Simulation summary

formula, space group, system, theory, volume [Å³/atom], experiment
L12 Ni3Ge, -, -, LDA, 10.6, -
Co2GaAl, P4/mmm, -, optB88-vdW, 11.8, -
MnS, Cmc21, +0.75% uniaxial strain along [100], PET-OMat-S+D3(BJ) (machine-learned potential), 21.6, unstrained MnS (F-43m): volume 21.95 Å³/atom (diffraction)
VNbTiN3, No. 156, -1.6% biaxial strain in the (11-20) plane, PBE, 9.6, -
wurtzite GaAs, P63mc, -2.25% uniaxial strain along [11-20], rev-vdW-DF2, 22.7, unstrained GaAs (F-43m): volume 22.59 Å³/atom (diffraction)
WMo, Cmmm, +1.6% uniaxial strain along [001], AM05, 15.6, -
SnO2, P42/nmc, -, CHGNet 0.3.0 (machine-learned potential), 11.9, SnO2 (P42/mnm): volume 11.92 Å³/atom (diffraction)
ordered YIn0.5Ga0.5O3, No. 187, +1% biaxial strain in the (0001) plane, MACE-MPA-0 (machine-learned potential), 13.8, -
WMo2Si6, C222, -4.5% uniaxial strain along [010], PET-OMAD-S (machine-learned potential), 12.9, -
ordered InP0.5As0.5, No. 160, -, PBEsol, 27.2, -
MoSSe, No. 187, P-6m2 order with 30% unlike pairs, PET-OMat-S+D3(BJ) (machine-learned potential), 18.5, -
brookite TiO2, Pbca, -, PBEsol, 10.7, volume 10.72 Å³/atom (diffraction)
gamma-trisilicon tetranitride, No. 227, -, LDA, 8.2, "Si3N4 (P63/m): volume 10.39 Å³/atom (200 K, diffraction)"
rock-salt calcium monosulfide, -, -, PBEsol, 22.3, volume 23.03 Å³/atom (diffraction)
ordered Si0.5Ge0.25Sn0.25, No. 8, -, PBEsol, 23.7, -
MoRh9, P-6m2, -, PBEsol, 13.7, -